PBE gives Mo<sub>2</sub>S<sub>2</sub>SeTe (space group P3m1, trigonal) (remark: doubtful: it includes the strain energy of another functional's geometry) a formation energy of -0.62 eV per atom.

AM05 gives Sn<sub>3</sub>Sr<sub>2</sub>BaO<sub>9</sub> (space group P4/mmm, tetragonal) a formation energy of -2.28 eV per atom.

PBE predicts that CoNi3Si4 (space group Pmc21) (+1.6% biaxial strain in the (001) plane) has a calculated band gap of 0.00 eV.

PBE+U gives AlAu<sub>7</sub>Gd<sub>2</sub>P<sub>3</sub> (space group I-4m2, tetragonal) a volume of 19.5 Å³ per atom.

PBE gives KNaFe4As4 (space group Cmmm) (spins alternating (001) planes) a volume of 19.2 Å³ per atom.

PBE predicts that CaSrSn2O6 (space group I-42m) has a formation energy of -2.17 eV per atom.

Experiment gives Zr3GeO8 (I-42m) a volume of 10.91 Å³/atom (diffraction). MACE-MPA-0+D3(BJ) (machine-learned potential) gives Zr<sub>3</sub>GeO<sub>8</sub> (space group P-4m2, tetragonal) a volume of 11.2 Å³ per atom.

PBEsol predicts that MnFe2Co (space group Pmmm) (-0.75% uniaxial strain along [100]) has a net magnetic moment of 2.01 μB per atom.

r2SCAN gives AlBNP (space group R3m, rhombohedral) a volume of 11.4 Å³ per atom.

PBEsol predicts that Nb<sub>2</sub>CN (space group P-3m1, trigonal) (+2% (0001) biaxial strain) has a volume of 11.0 Å³ per atom.

LDA gives AgNa<sub>2</sub>I<sub>3</sub> (space group P-3m1, trigonal) (+1.6% (0001) biaxial strain) (remark: without LO-TO splitting) a highest zone-center phonon frequency of 179 cm⁻¹.

PBE predicts that TiMg<sub>4</sub>N<sub>4</sub> (space group P-43m, cubic) has a calculated smallest direct gap of 2.632 eV.

Tersoff (force field) predicts that Ge<sub>3</sub>Si (space group R3m, rhombohedral) (+2.4% (11-20) biaxial strain) has a volume of 22.7 Å³ per atom.

PW91 gives a freestanding sheet of GaInS<sub>2</sub> (ε<sub>biax</sub> = +1.5% in plane) a calculated smallest direct gap of 1.867 eV.

PBEsol predicts that Sc<sub>4</sub>CN<sub>3</sub> (space group Pm-3m, cubic) has a density of 4.243 g/cm³, a mean distance to the nearest neighbour of 2.253 Å, a lattice constant a of 4.506 Å and a mean distance from the Sc site to its 6 nearest neighbours of 2.253 Å.

Experiment gives Pt3Mn (Pm-3m) a volume of 14.83 Å³/atom (diffraction). PBEsol predicts that L12 Pt3Mn (space group Pm-3m) (no spin) has a volume of 13.9 Å³ per atom.